orthorhombic Al₂B₄N₃As₃ (Amm2, No. 38) by r²SCAN+rVV10 => energy of formation -0.15 eV per atom
monoclinic Co₂Ni₂SiGe (Pm, No. 6) by DFT-PBEsol => energy of formation -0.44 eV per atom
HfRu2IrO8 (Pmmm) by DFT-PBE => energy of formation -1.54 eV per atom
tetragonal Pt₂NBr (P4̄m2, No. 115) by MACE-MPA-0 (machine-learned potential) (remark: doubtful: it relaxed to a cell whose proportions differ from the given one's by over 8%) => energy of formation 0.39 eV per atom
AuSn2 (I4/mmm) by DFT-PBEsol => energy of formation -0.09 eV per atom [observed: AuSn2 (Pbca): formation enthalpy -10.14 kcal/mol, or -0.1466 eV/atom (298.15 K)]
Cu2ZnSnS4 (I-42m) by MACE-MPA-0 (machine-learned potential) => energy of formation -0.46 eV per atom [observed: Cu2ZnSnS4 (I-4): formation enthalpy -468 kJ/mol (at 298 K, by reaction calorimetry from simple sulphides)]
orthorhombic Ni₅Au₇AgSn₃ (Amm2, No. 38) by DFT-PBEsol => energy of formation 0.01 eV per atom
orthorhombic W₂CrOsO₁₂ (Imm2, No. 44) by BLYP => energy of formation -1.84 eV per atom
trigonal LaLuO₃ (P3m1, No. 156) by DFT-PBE => energy of formation -3.45 eV per atom
rhombohedral Ga₅P₂As₃ (R3m, No. 160) by DFT (LDA) (remark: doubtful: it includes the strain energy of another functional's geometry) => energy of formation -0.34 eV per atom
orthorhombic CdZnGeO₄ (Pmc2₁, No. 26) by DFT-PBEsol => energy of formation -1.47 eV per atom
tetragonal IrCu₃ (I4/mmm, No. 139) by PET-OMat-S (machine-learned potential) => energy of formation 0.14 eV per atom